Simulation summary

We ran r2SCAN on the (10-14) surface of SrHf(BO3)2 (R-3) and found that its surface energy is 0.9 J/m². When HfSn₃O₈ (P2) is calculated with r2SCAN, the net magnetic moment is 0.0 μB per atom. When In₃GaN₄ (Cm) is calculated with HSE06, the computed band gap is 1.1 eV. When orthorhombic InVO₄ (ion: Cu, by: interstitial, directions: 1) is calculated with r2SCAN (on a learned potential's structures, which DFT didn't relax again where its forces were small, with any size correction from that potential's own relaxations), the migration barrier for interstitial Cu along the easiest path is 1.341 eV. When Cu₁₆Zn₈TiSn₇S₃₂ (Cm) is calculated with r2SCANh, the computed band gap is 1.4 eV. When SrNiTeO6 (P312) is calculated with r2SCAN+rVV10, the shear modulus is 56 GPa and the Young's modulus is 144 GPa. We ran r2SCAN on SrMg5P4 (P-3m1) and found that its formation energy is -1.0 eV per atom. Experiment gives BiSbTeSe2 (alloy, R-3m) a band gap of 0.26 eV (5 K, onset of infrared transmittance). Experiment gives BiSbTeSe2 (tetradymite solid solution, R-3m) a band gap of 0.3 eV (77 K, scanning tunneling spectroscopy). When BiSbTeSe₂ (R3m) is calculated with HSE06+D3, the computed least direct gap is 0.52 eV, the computed band gap with spin-orbit coupling is 0.30 eV, the density is 7.35 g/cm³ and the energy above competing phases is -3 meV/atom.